* YCrO₃ (space group R3̄c, no. 167): SevenNet-0 (machine-learned potential) V/N 11.4 Å³ per atom
* MgCd₂Se₂Te (space group P3m1, no. 156): PET-OMAD-S (machine-learned potential) V/N 29.6 Å³ per atom
* In₂GaN₂Sb (space group Imm2, no. 44): PET-OMat-S (machine-learned potential) V/N 19.5 Å³ per atom
* alpha-MnS (space group Fm3̄m, no. 225): PBEsol (remark: not the ground state) V/N 15.0 Å³ per atom [measured: volume = 17.82 Å³/atom (diffraction)]
* PtAuCuAl (space group Pmmm, no. 47), at 9 GPa: CHGNet 0.3.0 (machine-learned potential) (remark: doubtful: it relaxed to a cell whose proportions differ from the given one's by over 8%) V/N 14.1 Å³ per atom
* TiSe (space group P63/mmc): PET-OMAD-S (machine-learned potential) V/N 16.5 Å³ per atom [measured: volume = 17.06 Å³/atom (diffraction)]
* Ti3PtSi4 (space group Pm): PBEsol V/N 14.5 Å³ per atom
* SnSiO4 (space group P21): rSCAN V/N 17.8 Å³ per atom
* Zn₂SnGeO₆ (space group R3, no. 146), biaxially strained by -1.5% in the (0001) plane: rigid-ion Morse (force field) V/N 10.0 Å³ per atom
* Ga₂CS (space group R3m, no. 160), +1% [0001] uniaxial strain: MS2 V/N 16.5 Å³ per atom
* WMo₃Te₈ (space group P6̄m2, no. 187), biaxially strained by -1.2% in the (0001) plane: rev-vdW-DF2 V/N 24.9 Å³ per atom
* CuCdGa4Bi4 (space group C222), at 4.5 GPa: BLYP V/N 26.4 Å³ per atom
* cubic BaTiO₃ (space group Pm3̄m, no. 221), -3% [111] uniaxial strain: r2SCAN V/N 12.7 Å³ per atom [measured: unstrained BaTiO3 (Pm-3m): volume = 12.86 Å³/atom (diffraction)]
* InN: r2SCAN V/N 15.6 Å³ per atom [measured: volume = 15.39 Å³/atom (diffraction)]
* Rb₃PBr₆ (space group Fm3̄m, no. 225): vdW-DF-cx V/N 36.3 Å³ per atom
* SnO2 (space group P63/mmc): LDA V/N 28.3 Å³ per atom [measured: SnO2 (P42/mnm): volume = 11.97 Å³/atom (diffraction)]
* YInAl2N4 (space group P2/m): PBEsol V/N 10.8 Å³ per atom
* GeBi₂Ga₂Te₇ (space group P3m1, no. 156): r2SCAN+rVV10 V/N 30.3 Å³ per atom
* PdH (space group Fm3̄m, no. 225): PBEsol V/N 8.4 Å³ per atom [measured: volume = 8.12 Å³/atom (diffraction)]
* AlBNP (space group P3m1, no. 156), biaxially strained by +1% in the (0001) plane: PBE V/N 11.8 Å³ per atom
* Na3SbSeS3 (space group R3m), -2.25% biaxial strain in the (0001) plane: r2SCAN V/N 23.4 Å³ per atom
* Sn₂SSe₃ (space group P3m1, no. 156), biaxially strained by +1% in the (0001) plane: PET-OMat-S+D3(BJ) (machine-learned potential) V/N 24.8 Å³ per atom
* zinc-blende FeN, biaxially strained by +1.5% in the (001) plane: PBE V/N 9.6 Å³ per atom [measured: unstrained FeN (F-43m): volume = 9.99 Å³/atom (diffraction)]
* ScYO₃ (space group R3̄c, no. 167): MACE-MPA-0 (machine-learned potential) V/N 14.6 Å³ per atom
* KSn₂ (space group Fd3̄m, no. 227): SevenNet-0 (machine-learned potential) V/N 32.7 Å³ per atom
* BeCl2 (space group P-3m1): PBE+D3(BJ) V/N 17.3 Å³ per atom [measured: BeCl2 (Ibam): volume = 22.58 Å³/atom (diffraction)]
* L12 PdCu₃: LDA V/N 11.8 Å³ per atom [measured: volume = 12.56 Å³/atom (diffraction)]
* WGe₂ (space group I4/mmm, no. 139), -1.5% [001] uniaxial strain: PBEsol V/N 14.8 Å³ per atom
* CdZnSe₂ (space group R3̄m, no. 166): PBEsol V/N 20.2 Å³ per atom
* Sc₃GaN₄ (space group Pm, no. 6): PET-OMAD-S (machine-learned potential) (remark: doubtful) V/N 12.6 Å³ per atom
* Ba3TaTi2O9 (space group P4/mmm), +1% uniaxial strain along [110]: MACE-MPA-0 (machine-learned potential) V/N 13.7 Å³ per atom
* Ga₃AlPSb₃ (space group Cm, no. 8): PET-OMat-S (machine-learned potential) V/N 27.5 Å³ per atom